Simulation summary

At the PBE level, ScBiFe2O6 [R3] (spins alternating (0001) planes) shows an average volume per atom of 12 Å^3/atom.
According to PBEsol, rutile TiO2 [P42/mnm] (+0.75% biaxial strain in the (001) plane) has an average volume per atom of 10 Å^3/atom. As measured, unstrained TiO2 (P42/mnm) has a volume of 10.41 Å³/atom (diffraction).
According to PBE+U, Ag2CrF14Zr2 [C2, No. 5] has an average volume per atom of 16 Å^3/atom.
According to PET-OMat-S (machine-learned potential), CdZn5O6 [P3m1] (at 16 GPa) has an average volume per atom of 12 Å^3/atom.
At the PBEsol level, MgMn4O8 [R-3m, No. 166] shows an average volume per atom of 10 Å^3/atom.
According to PBEsol, C4Ta3Ti [Cmmm, No. 65] has an average volume per atom of 11 Å^3/atom.
According to PBEsol, ZrTiCu2 [Amm2] (-1.6% biaxial strain in the (100) plane) has an average volume per atom of 15 Å^3/atom.
At the CHGNet 0.3.0 (machine-learned potential) level, F6MnNaV [P42nm, No. 102] (biaxially strained by -0.5% in the (001) plane) shows an average volume per atom of 13 Å^3/atom.
At the LDA level, ordered Sn0.75Ge0.25O [Cm, No. 8] (remark: doubtful: the cell's symmetry or starting geometry may have kept it from a lower structure) shows an average volume per atom of 16 Å^3/atom.
According to PBE, CHfN2Ti2 [P3m1, No. 156] has an average volume per atom of 11 Å^3/atom.
At the PBEsol level, ordered Sn0.5Si1.5GeC [Pmm2, No. 25] shows an average volume per atom of 16 Å^3/atom.
According to PET-OMAD-S (machine-learned potential), ordered Mg0.5Zn0.5F2 [Cmmm, No. 65] has an average volume per atom of 11 Å^3/atom.
According to LDA, trigonal tellurium has an average volume per atom of 31 Å^3/atom. When Te (P3121) is measured, the volume is 33.77 Å³/atom (diffraction).
According to PET-OMat-S (machine-learned potential), S4Zr3 [Cmmm, No. 65] (biaxially strained by +3% in the (100) plane) has an average volume per atom of 20 Å^3/atom.
According to PET-MAD-S 1.6 (machine-learned potential), Ru2Nb3N5 [R-3m] has an average volume per atom of 10 Å^3/atom.
According to PBEsol+D3, ordered Mg0.5Zn0.5O [I41/amd, No. 141] (ε_[100] = -0.5%, uniaxial) has an average volume per atom of 9 Å^3/atom.